Formula, Symmetry, Functional, Shear modulus [GPa], Modulus of elasticity [GPa], Negative ratio of transverse to axial strain, Crystal density [g/cm³], Bulk modulus [GPa], AU, experiment
BaAlSi, P-6m2, r2SCAN, 40.7, 96.8, 0.19, 3.82, 50.8, 0.14, -
Y3Co4Ga4, I-43m, r2SCAN, 38.2, 101, 0.32, 6.74, 91.3, 0.03, -
RbTh2Se6, Immm, r2SCAN+rVV10, 24.6, 62.2, 0.26, 6.42, 40.3, 1.2, -
NiPS, P21/c, r2SCAN, 29.5, 80.0, 0.36, 4.25, 92.3, 14, -
YSc4S4, C2/m, r2SCAN, 45.7, 117, 0.28, 3.71, 87.8, 0.76, -
La6ZnGe2S14, P3, r2SCAN, 30.4, 78.6, 0.29, 4.55, 63.3, 0.19, -
hexagonal molybdenum ditelluride, -, r2SCAN+rVV10, 29.6, 71.1, 0.20, 7.57, 33.3, 1.8, "density 7.7 g/cm³ (hexagonal, 298 K), bulk modulus 39.4 GPa (by x-ray diffraction under pressure, on a powder)"
LaIr2SnP, P4/nmm, r2SCAN, 63.2, 166, 0.32, 11.4, 151, 0.08, -
SrMnNiGe2, I-4m2, r2SCAN, 45.2, 112, 0.24, 6.13, 72.3, 0.25, -
CaBe2Ge2-type SmNi2As2, -, r2SCAN, 55.4, 146, 0.32, 8.55, 132, 0.14, -
Y4GaN2S, P-6m2, r2SCAN, 66.8, 166, 0.25, 5.35, 109, 0.04, -
SrRhSn, P4/nmm, r2SCAN+rVV10, 29.1, 74.5, 0.28, 6.74, 55.7, 0.46, -